First-principles data

Li2MgBr4 (Cmmm), +2.25% shear strain between [100] and [001] | HSE06 | ⟨dNN⟩ 2.681 Å | d_min(Li–first shell) 2.720 Å | largest Li–ligand distance in the first coordination shell 2.782 Å
HfAu2Ga (P4/mmm) | r²SCAN | formation enthalpy -0.32 eV per atom
GaSiP (R3m) | PBEsol | Debye temperature from elastic wave velocities 479.9 K
1T-TiS2 (P-3m1) | r²SCAN+D3(BJ) | a-axis length 3.403 Å | c 5.699 Å | mass per unit volume 3.253 g cm⁻³ | ⟨dNN⟩ 2.415 Å | average nearest-neighbor distance around S (CN = 3) 2.415 Å [measured: a = 3.4 Å (powder X-ray diffraction), density = 3.22 g/cm³ (hexagonal)]
Cu3AsS4 (I-42m), uniaxial ε_[100] = +3%, ε⊥ = 0 | r²SCAN (remark: without LO-TO splitting) | highest optical phonon frequency at Γ 312 cm⁻¹
ScI3 (R-3), +1.5% (0001) biaxial strain | rVV10 | mean atomic volume 38.7 Å3/atom
PbBa2F6 (Immm) | HSE06 | calculated VBM–CBM gap 6.31 eV
Mg4AlSn (P4/mmm) | HSE06 | formation enthalpy -0.04 eV per atom
SnS2 (R-3m), +1.6% (0001) biaxial strain | r²SCAN+D3(BJ) | calculated smallest valence-to-conduction band gap at the same k-point 1.966 eV [measured: unstrained SnS2 (P-3m1): smallest direct gap = 2.88 eV (optical measurement)]
Au4V (I4/m) | MACE-MPA-0 (machine-learned potential) (remark: not the ground state) | mean atomic volume 17.2 Å3/atom
YSbO2S (P3m1) | HSE06 | mass per unit volume 5.463 g cm⁻³ | ⟨dNN⟩ 2.319 Å | a-axis length 3.817 Å | c 6.617 Å | mean Sb-site bond distance (CN = 4) 2.233 Å
GaB3N2As2 (Imm2) | r²SCAN+D3(BJ) | electron effective mass m* 0.60 m0